DFT results

RbBeCl3 (C2/m), neutral chlorine vacancy (VCl) (4-fold site), 30-atom cell; r2SCAN meta-GGA; computed widest gap near the Fermi level: 3.965 eV; computed gap between filled and empty levels: 1.653 eV
Rb3Na2AuSb2 (R-3m), Sn substituting for Sb, 1 in 8; HSE06 hybrid DFT; computed widest gap near the Fermi level: 0.467 eV; net spin moment of the cell: 1 μB; largest spin moment on one atom: 0.247 μB
Sr9Sn3O2 (P-3m1), tin-site germanium (GeSn) (site 2 of 2), 1 in 6; PBE0-1/3; computed widest gap near the Fermi level: 1.241 eV; computed gap between filled and empty levels: 1.241 eV
ordered Ba0.25Ca0.75Se (P6_3/mmc); B3PW91; computed widest gap near the Fermi level: 3.144 eV; computed gap between filled and empty levels: 3.144 eV
HfSnS3Se (P-1), selenium-site phosphorus (PSe), 1 in 4; r2SCAN+D3(BJ); computed widest gap near the Fermi level: 0.426 eV; computed gap between filled and empty levels: 0.000 eV
Li2TlI3 (P-4m2); r2SCANh; computed widest gap near the Fermi level: 3.839 eV; computed gap between filled and empty levels: 3.839 eV
VTaO4 (I4_1md), neutral oxygen vacancy (Vac_O) (next to 2 Ta and 1 V), 36-atom cell; LC-ωPBE; computed widest gap near the Fermi level: 5.628 eV; computed gap between filled and empty levels: 5.628 eV; net spin moment of the cell: 14 μB; largest spin moment on one atom: 2.182 μB
Sr2GeO4 (I4/mmm), neutral strontium vacancy (VSr), 35-atom cell; r2SCAN meta-GGA; computed widest gap near the Fermi level: 3.479 eV; computed gap between filled and empty levels: 0.000 eV
Ti3Pt3GeSi2 (Imm2), titanium-site niobium (NbTi) (site 1 of 2), 1 in 12; r2SCAN+rVV10; computed widest gap near the Fermi level: 1.020 eV; computed gap between filled and empty levels: 0.000 eV
CdHgZnTe3 (P3m1); HSE06 hybrid DFT; computed widest gap near the Fermi level: 0.893 eV; computed gap between filled and empty levels: 0.893 eV
ordered PbS0.2Te0.8 (C2/m), lead-site bismuth (BiPb) (next to 6 Te), 1 in 15; HSE06 hybrid DFT (remark: doubtful: the cells may differ in a second way, such as a distortion that only some of them made, so their differences needn't come from the stated change); computed widest gap near the Fermi level: 0.902 eV
CdIn2O4 (I41/amd); HSE06 hybrid DFT; computed widest gap near the Fermi level: 2.504 eV; computed gap between filled and empty levels: 2.504 eV
ordered CdSe0.75Te0.25 (Amm2), neutral selenium vacancy (VSe) (site 2 of 2), 32-atom cell; DD-r2SCANH; computed widest gap near the Fermi level: 1.966 eV; computed gap between filled and empty levels: 1.966 eV
HgTeSe2, As substituting for Se in a sheet, 1 in 24; HSE06 hybrid DFT; computed widest gap near the Fermi level: 1.631 eV; computed gap between filled and empty levels: 0.484 eV; net spin moment of the cell: 1 μB; largest spin moment on one atom: 0.132 μB
PoSbI (C2/m); rVV10; computed widest gap near the Fermi level: 0.361 eV; computed gap between filled and empty levels: 0.361 eV
LTO La2NiO4, lanthanum-site scandium (ScLa), 12.5% Sc; HSE06 hybrid DFT (remark: doubtful: the cell isn't fully relaxed); computed widest gap near the Fermi level: 2.857 eV; computed gap between filled and empty levels: 2.857 eV; net spin moment of the cell: 8 μB; largest spin moment on one atom: 1.724 μB; vs measured: undoped La2NiO4 (Cmce): band gap = 4.0 eV (charge-transfer gap from optical and X-ray absorption spectra)
PoO2 (Fm-3m), polonium-site antimony (SbPo), 1 in 16; HSE06 hybrid DFT (remark: doubtful); computed widest gap near the Fermi level: 1.036 eV
In3Al3PAs5 (R3), aluminum-site silicon (SiAl) (site 3 of 3), 1 in 6; DFT (PBEsol); computed widest gap near the Fermi level: 0.493 eV; computed gap between filled and empty levels: 0.000 eV
kesterite Cu2ZnGeS4 (I-4), Pb substituting for Zn, 1 in 5; AM05; computed widest gap near the Fermi level: 0.759 eV; computed gap between filled and empty levels: 0.759 eV; vs measured: undoped Cu2ZnGeS4 (I-4): band gap = 2.07 eV (300 K, optical transmission)
ordered Mg0.5Cd0.5In2O4 (R3m); r2SCANh; computed widest gap near the Fermi level: 1.963 eV; computed gap between filled and empty levels: 1.963 eV
rock-salt CaO (Fm-3m), Sb substituting for Ca, 1 in 16; rVV10; computed widest gap near the Fermi level: 2.789 eV; computed gap between filled and empty levels: 0.000 eV; vs measured: undoped CaO (Fm-3m): band gap = 6.9 eV (direct, optical)
SrCaPb (Pnma), Sn substituting for Pb, 1 in 8; HSE06 hybrid DFT; computed widest gap near the Fermi level: 0.655 eV; computed gap between filled and empty levels: 0.655 eV
La4Cu4O4SSe3 (P4mm), neutral oxygen vacancy (VO), 32-atom cell; HSEsol+SOC; computed widest gap near the Fermi level: 1.290 eV; computed gap between filled and empty levels: 0.970 eV
CuInSiTe4 (I-4), copper-site cobalt (CoCu), 1 in 5; HISS (remark: doubtful: the step to a band edge, which was taken from another method's bands, may not hold here); computed widest gap near the Fermi level: 1.727 eV
zinc blende GaAs (F-43m); rev-vdW-DF2; computed widest gap near the Fermi level: 0.341 eV; computed gap between filled and empty levels: 0.341 eV; vs measured: band gap = 1.43 eV (sphalerite, at Γ)
rocksaline MgMoN2, molybdenum-site gallium (GaMo), 12.5% Ga; HSE06 hybrid DFT; computed widest gap near the Fermi level: 0.318 eV; computed gap between filled and empty levels: 0.000 eV
orthorhombic SiS2 (Ibam), Sb substituting for Si, 1 in 12; GAM; computed widest gap near the Fermi level: 1.879 eV; computed gap between filled and empty levels: 0.456 eV
monoclinic Sr2SiO4; HISS; computed widest gap near the Fermi level: 7.295 eV; computed gap between filled and empty levels: 7.295 eV
ordered Sc0.25In0.5Al0.25N (P3m1), aluminum-site zinc (ZnAl), 1 in 4; HSE06 hybrid DFT; computed widest gap near the Fermi level: 1.623 eV; computed gap between filled and empty levels: 0.000 eV; net spin moment of the cell: 1 μB; largest spin moment on one atom: 0.295 μB
AgCd2GaS4 (Pmn21), O substituting for S (site 3 of 3), 1 in 16; HSE06 hybrid DFT; computed widest gap near the Fermi level: 2.135 eV; computed gap between filled and empty levels: 2.135 eV; vs measured: undoped AgCd2GaS4 (Pmn21): band gap = 2.15 eV (300 K)
Ti2Pd2InSb (Fdd2), Ge substituting for In, 1 in 4; HSE06 hybrid DFT (remark: doubtful: the k-mesh, or the interpolation on it, may be too coarse); computed widest gap near the Fermi level: 0.655 eV
Al2Se5 (C2/m), neutral selenium self-interstitial (Se_i), 35-atom cell; r2SCAN+D4; computed widest gap near the Fermi level: 0.963 eV; computed gap between filled and empty levels: 0.963 eV